Formula	Space group	Case	Method	Atomic volume [Å³ per atom]	measured
tetragonal ZrHfMg2O6	P4/mmm	-	MACE-MPA-0 (machine-learned potential)	14	-
monoclinic Ti3CN2	C2/m	-	DFT-PBEsol	9	-
A15 V3Ge	-	uniaxial [111] strain of +1%	DFT-r2SCAN	13	unstrained V3Ge (Pm-3n): volume 13.61 Å³/atom (diffraction)
YSc2GaN4	P4/mmm	-1.5% biaxial strain in the (001) plane	DFT-PBE	12	-
delta-molybdenum mononitride	P63mc	(0001) plane strained biaxially by +0.75%	SevenNet-l3i5 (machine-learned potential)	10	unstrained MoN (P63mc): volume 10.01 Å³/atom (diffraction)
orthorhombic InSrGe	Pnma	uniaxial [100] strain of +2%	DFT-PBEsol	26	-
beta-FeB	Pnma	spins ferromagnetic	DFT (LDA)	8	FeB (Pnma): volume 8.23 Å³/atom (300 K, diffraction)
K2TaNbO6	P4/mmm	-	DFT-PBE	13	-
monoclinic MoFeSi2	P21	(001) plane strained biaxially by +2%	MACE-MPA-0 (machine-learned potential)	13	-
TiWTe8	P422	-1.2% biaxial strain in the (001) plane	MACE-MPA-0 (machine-learned potential)	29	-
monoclinic CrMoB8	C2/m	uniaxial [010] strain of +1.6%	DFT-PBEsol	8	-
rhombohedral Nb2Zr2HfN5	R3m	uniaxial [0001] strain of +1%	DFT-r2SCAN	11	-
Lu3Mn3Ga2Si	P-6	-	PET-OMat-S (machine-learned potential)	18	Lu3Mn3Ga2Si (P-62m): volume 18.78 Å³/atom (diffraction)
orthorhombic Cr2Dy3Si2As	Cmcm	-	DFT-PBE	19	-
Ba2ZrTiO6	Fm-3m	at 15 GPa	DFT-PBE	13	-
hexagonal gallium monosulfide	P-6m2	-	CHGNet 0.3.0+D3(BJ) (machine-learned potential)	21	GaS (P63/mmc): volume 21.57 Å³/atom (diffraction)
trigonal Se	P3121	+1% biaxial strain in the (0001) plane	MACE-MPA-0+D3(BJ) (machine-learned potential)	29	unstrained Se (P3121): volume 27.26 Å³/atom (diffraction)
tetragonal Zn2FeRu	P4/mmm	under an applied pressure of 6 GPa	DFT-PBE	13	-
monoclinic ZrHf3S8	C2/m	uniaxial [001] strain of +1%	rev-vdW-DF2	22	-
Al8P5As3	Pm	-	GFN1-xTB (tight binding)	21	-
MgAl2TiO6	P4/mmm	-	MACE-MPA-0 (machine-learned potential)	10	-
Ta	Im-3m	at 1.5 GPa	PET-OMat-S (machine-learned potential)	18	Ta (Im-3m) at ambient pressure: volume 18.01 Å³/atom (diffraction)
MoSe2	P21/m	-	DFT (LDA)	20	-
rhombohedral SnAlMo2Ti4	R-3m	-	SevenNet-l3i5 (machine-learned potential)	16	-